Computed values

Compound  Symmetry  System  expt.  Functional  Remark  Result
rock-salt TiN  Fm-3m  -  -  DFT (PBEsol)  without LO-TO splitting  highest optical phonon frequency at Γ 535 cm⁻¹
La3Zn2Al  P4/mmm  -  -  DFT (PBEsol)  -  C33 70.65 GPa; C44 38.75 GPa; intraband plasma frequency ωp (isotropic average) 4.239 eV; in-plane Drude plasma frequency 4.095 eV; ħω_p,c 4.514 eV; orientation-averaged ρλ product 12.46 10⁻¹⁶ Ω m²
MgSSe2Te2Zn4  Cm  -  -  r2SCAN meta-GGA  -  electron effective mass m* 0.15 m₀
zirconium niobium vanadium nitride (Zr2NbVN4)  Pmm2  -  -  PET-OMat-S (machine-learned potential)  -  mean atomic volume 11 Å³/atom
Nb-Cd compound NbCd3  Pm-3m  -  volume 18.72 Å³/atom (diffraction)  r2SCAN meta-GGA  -  mean atomic volume 19 Å³/atom
magnesium aluminum nitride (Mg3AlN3)  P4/mmm  -  -  PBEsol+SOC  -  N(E) within ~0.2 eV of EF 0.382 states/eV per atom
Ti-Mo-Al compound Ti3Mo3Al2  Pmm2  -  -  r2SCAN+D3(BJ)+SOC  -  mean atomic volume 15 Å³/atom
lithium magnesium tin selenide (Li2MgSnSe4)  P2/m  -  -  PET-OMAD-S+D3(BJ) (machine-learned potential)  -  formation energy per atom -1.0 eV atom⁻¹
ε-NTa  P-62m  -1.6% equibiaxial strain in (0001)  -  DFT (PBEsol)  -  minimum optical phonon frequency ω_min at the Γ point (imaginary modes negative) 150.7 cm⁻¹
V-Mo compound V3Mo2  R-3m  under 6 GPa  -  DFT (PBEsol)  -  mean atomic volume 13 Å³/atom
silver aluminum sulfide (AgAlS2)  R3m  -  AgAlS2 (P3m1): volume 18.14 Å³/atom (diffraction)  SOGGA  -  mean atomic volume 18 Å³/atom
Hf-Ta-W-Mo compound HfTaWMo  Pmmm  -  -  DFT-LDA  doubtful: it includes the strain energy of another functional's geometry  formation energy per atom 0.0 eV atom⁻¹
zirconium hafnium niobium nitride (ZrHfNbN3)  P3m1  -1.5% equibiaxial strain in (0001)  -  r2SCAN+SOC  -  mean atomic volume 11 Å³/atom
Mg-Zr compound MgZr3  Pmm2  -  -  r2SCAN+SOC  -  formation energy per atom 0.1 eV atom⁻¹
C4MoSi2Ti  P3m1  under 8 GPa  -  PET-OMat-S (machine-learned potential)  -  minimum optical phonon frequency ω_min at the Γ point (imaginary modes negative) 79.40 cm⁻¹
Ag2BInSe4  I-4  -  -  MACE-MPA-0 (machine-learned potential)  without LO-TO splitting  highest optical phonon frequency at Γ 493 cm⁻¹
Al3AsInP3  Amm2  under 0.5 GPa  -  DFT (PBEsol)  -  mean atomic volume 22 Å³/atom
indium gallium sulfide (In3GaS4)  Cmcm  -  -  HISS  -  electron effective mass m* 0.41 m₀
BrF2K3  Immm  under uniaxial strain of +4.5% in the [100] direction  -  HSE06 hybrid DFT  -  mean atomic volume 26 Å³/atom
Ca3SeTe2  Immm  -  -  DFT (PBEsol)  -  directionally averaged hole effective mass (harmonic mean) 0.328 m₀; Voigt–Reuss–Hill shear modulus 27.99 GPa; Young's modulus (Voigt–Reuss–Hill average) 69.18 GPa; Poisson's ratio (Hill) 0.236; polycrystalline longitudinal elastic wave velocity vl 4.334 km s⁻¹
F6GeSr  Fm-3m  -  -  DFT (PBEsol)  -  K0 55 GPa
Ru-In compound RuIn3  P42/mnm  under uniaxial strain of +0.8% in the [110] direction  -  rMS-RPBEl  -  energy difference ΔE with respect to the unstrained lattice 0.381 meV/atom; uniaxial stress σ (positive in tension) 1.038 GPa
radium lanthanum iron oxide (Ra2LaFeO6)  Fm-3m  -  -  r2SCAN meta-GGA  not the ground state; doubtful  directionally averaged hole effective mass (harmonic mean) 1.963 m₀
gamma′-Co4N  -  +2.4% equibiaxial strain in (001)  -  rVV10  -  theoretical electronic band gap 0.0 eV